First-principles data

* KLuTe2 (P6_3/mmc, #194): r2SCAN+rVV10 Lu–Te nearest-neighbor distance 3.04 Å, K–Te nearest-neighbor distance 3.48 Å
* Na2CuPS4 (I-4, #82): r2SCAN average volume per atom 20.9 Å3/atom
* Y2MgHfO6 (P2_1/c, #14): HSE06 computed minimum direct energy gap 6.70 eV, computed band gap with SOC 6.40 eV, computed Eg^dir (with SOC) 6.68 eV
* Y4GaCBi (Cmcm, #63): r2SCAN average volume per atom 25.6 Å3/atom
* Ti4Sb3 (I-43d): r2SCAN shear modulus 62.8 GPa, Young's modulus 158 GPa, Poisson ratio (ν) 0.26, mass density 6.73 g cm⁻³, incompressibility K 109 GPa, elastic anisotropy (universal index) 0.12
* Mg3Au4Al4 (Immm, #71): r2SCAN Au 5d orbital occupancy per atom 9.7, barycentre of the filled part of the Au 5d band referenced to the Fermi energy -5.63 eV, Al 3p orbital occupancy per atom 2.7, barycentre of the filled part of the Al 3p band referenced to the Fermi energy -3.72 eV
* HfFeGa2 (Pnma): r2SCAN average volume per atom 15.4 Å3/atom [expt.: volume 15.50 Å³/atom (diffraction)]
* BiCu2VO6 (P-1): r2SCAN+U V–O nearest-neighbor distance 1.66 Å, Cu–O nearest-neighbor distance 1.92 Å, Bi–O nearest-neighbor distance 2.19 Å
* RbLiFeBr4 (I-4, #82): r2SCAN+U+rVV10 average Bader volume of Rb 29.4 Å3, average Bader volume of Li 3.8 Å3, average Bader volume of Fe 15.3 Å3, average Bader volume of Br 43.5 Å3
* CsCdCmSe3 (Cmcm, #63): r2SCAN+rVV10 n-type DOS effective mass 1.4 mₑ, effective DOS Nc (T = 300 K) 4.2e+19 cm^-3, energy distance to the next-lowest conduction band with the same spin orientation 0.00 eV, mh* 1.3 mₑ, hole DOS mass mdh 1.8 mₑ, NV (300 K) 6.2e+19 cm^-3
* NiCr(PO4)2 (P2_1/m, #11): r2SCAN+U shifted to the HSE06 gap n∞ 2.18, ε_inf 4.75, RI at 589 nm 2.67, optical anisotropy Δn in the long-wavelength limit 0.496, birefringence at a wavelength of 589 nm 1.759, direct-transition absorption onset at α = 1 × 10⁴ cm⁻¹ 1.70 eV
* MgGa5 (C2/m, #12): r2SCAN L* value 95, CIELAB a* (+ red, − green) -1, CIE b* 0.00, colour coordinate C* (CIELAB) 1
* InSiS3 (C2/m, #12): r2SCAN+rVV10 pressure derivative of the band gap -73.2 meV/GPa, computed dE_g/d ln V 2.13 eV, incompressibility K 29.1 GPa
* Ca2Ni3Al9 (C2/c, #15): r2SCAN Ni–Al nearest-neighbor distance 2.49 Å, Ca–Al nearest-neighbor distance 2.97 Å
* Mg2GaAl (P4/mmm, #123): r2SCAN spectral width of the indefinite-permittivity range 0.00 eV, absorptive part ε2 of the interband dielectric function averaged from 800 to 2500 nm 28
* HfPd6Sn (P4/mmm, #123): r2SCAN real part of the relative permittivity at 633 nm 4.1, imaginary relative permittivity (2nk) at 633 nm 28